Calculations on wurtzite beryllium telluride (ISPIN = 1) with r2SCAN+rVV10 yield a density of 5.06 g/cm³ and a cohesive energy of 3.65 eV/atom. In experiments on BeTe (F-43m), the cohesive energy is 661 kJ/mol (heats of formation). In experiments on BeTe (zincblende, F-43m), the density is 5.09 g/cm³ (calculated (X-ray) density).
With r2SCAN+U, we obtain for rhombohedral PbFe$_{4}$V$_{2}$O$_{12}$ [R3m] a calculated least direct gap of 2.08 eV.
Calculations on YMn4Sn [F-43m] with r2SCAN yield an energy of formation of -0.1 eV per atom.
With r2SCAN+U+rVV10, we obtain for CrSnSeO4 [P1] a density of 5.50 g/cm³ and an energy above competing phases of 49 meV/atom.
With PBE0, we obtain for orthorhombic LiSi$_{2}$N$_{3}$ [Cmc2$_{1}$] a calculated band gap of 7.3 eV. In the lab, it shows a band gap of 6.4 eV (powder).
Calculations on pyrite platinum diphosphide with HSE06 yield a calculated band gap of 1.7 eV.
Calculations on the (110) cubic TiV$_{2}$O$_{4}$ surface [Fd-3m] with r2SCAN+U yield a surface energy of 1.8 J/m².
Calculations on Ba2CaRuSb3 [Pmmm] with r2SCAN yield a volume of 30 Å³ per atom.